Computed values

orthorhombic Ca<sub>2</sub>Mg<sub>2</sub>SeS<sub>3</sub> (Amm2) by SevenNet-0+D3(BJ) (machine-learned potential) => formation energy -1.79 eV per atom
hexagonal MoZr<sub>3</sub>Nb<sub>2</sub>N<sub>6</sub> (P-6m2) by SCAN+rVV10 => formation energy -1.47 eV per atom
Cd4SSeTe2 (P3m1) by DFT-LDA => formation energy -0.45 eV per atom
cubic TaRu<sub>3</sub> (Pm-3m) by WC => formation energy -0.18 eV per atom
Mo2IrNi (Cmmm) by DFT (PBEsol) => formation energy -0.14 eV per atom
orthorhombic Ga<sub>3</sub>AlAsSb<sub>3</sub> (Pmm2) by vdW-DF3-opt2 => formation energy -0.19 eV per atom
Fe3GaPb2 (P6/mmm) by MACE-MPA-0 (machine-learned potential) => formation energy 0.25 eV per atom
tetragonal Sr<sub>2</sub>CaZn<sub>3</sub> (P4/mmm) by HSE06 hybrid DFT (remark: doubtful: it includes the strain energy of another functional's geometry) => formation energy -0.14 eV per atom
hexagonal BaNi<sub>3</sub>Ag<sub>2</sub> (P6/mmm) by HSE06 hybrid DFT (remark: doubtful: a missing or small moment may come from starting with too little spin, or none) => formation energy 0.18 eV per atom
trigonal Ba<sub>2</sub>CaSrTaNbO<sub>9</sub> (P3m1) by AM05 => formation energy -3.01 eV per atom
orthorhombic Y<sub>3</sub>GaInN<sub>5</sub> (Imm2) by r2SCAN+SOC (remark: doubtful: it includes the strain energy of another functional's geometry) => formation energy -1.09 eV per atom
tetragonal MgY<sub>2</sub>ScO (P4/mmm) by SevenNet-0 (machine-learned potential) => formation energy -1.28 eV per atom
ZrAuCuAl (F-43m) by DFT-LDA => formation energy -0.48 eV per atom
orthorhombic Hf<sub>2</sub>Nb<sub>2</sub>CN<sub>3</sub> (Cmmm) by r2SCAN+SOC => formation energy -1.38 eV per atom
trigonal Sn<sub>2</sub>S<sub>2</sub>SeTe (P3m1) by r2SCAN+rVV10 => formation energy -0.38 eV per atom
orthorhombic Hf<sub>3</sub>TaC<sub>4</sub> (Pmmm) by PET-OMAD-S (machine-learned potential) => formation energy -0.97 eV per atom
rhombohedral Nb<sub>2</sub>Mo<sub>3</sub> (R-3m) by HSE06 hybrid DFT => formation energy -0.13 eV per atom
cubic VRhGe (F-43m) by DFT-LDA => formation energy -0.43 eV per atom
cubic TiNi<sub>2</sub>In (Fm-3m) by optB88-vdW => formation energy -0.35 eV per atom; vs measured: formation enthalpy = -114 kJ/mol (298 K, direct reaction calorimetry)
orthorhombic Ag<sub>2</sub>PbTe<sub>3</sub> (Imm2) by r2SCAN+SOC => formation energy -0.10 eV per atom
VMnAl2 (F-43m) by r2SCAN meta-GGA => formation energy -0.20 eV per atom
TiZnB (P-3m1) by DFT (PBEsol) => formation energy -0.59 eV per atom
cubic PbHg<sub>3</sub>Te<sub>4</sub> (P-43m) by revTPSS => formation energy -0.07 eV per atom
TiFeCoAl (F-43m) by DFT (PBEsol) => formation energy -0.62 eV per atom
tetragonal Cs<sub>3</sub>ReO<sub>4</sub> (I-42m) by r2SCAN+D3(BJ) => formation energy -1.84 eV per atom
tetragonal ZrAu<sub>2</sub> (I4/mmm) by OFR2 => formation energy -0.63 eV per atom
CoCuCrS4 (P222) by HSE06 hybrid DFT (remark: doubtful: it includes the strain energy of another functional's geometry) => formation energy -0.37 eV per atom
Pb3HgSnTe5 (R3m) by SG4 => formation energy -0.27 eV per atom
orthorhombic AuBO<sub>2</sub> (Fmmm) by HSE06 hybrid DFT => formation energy -1.39 eV per atom
MgSm3Y2 (P4/mmm) by DFT (PBEsol) => formation energy 0.02 eV per atom
tetragonal Hf<sub>2</sub>VAu (P4/mmm) by mBEEF => formation energy -0.31 eV per atom
MgTaRu2 (P4/mmm) by DFT (PBEsol) => formation energy -0.30 eV per atom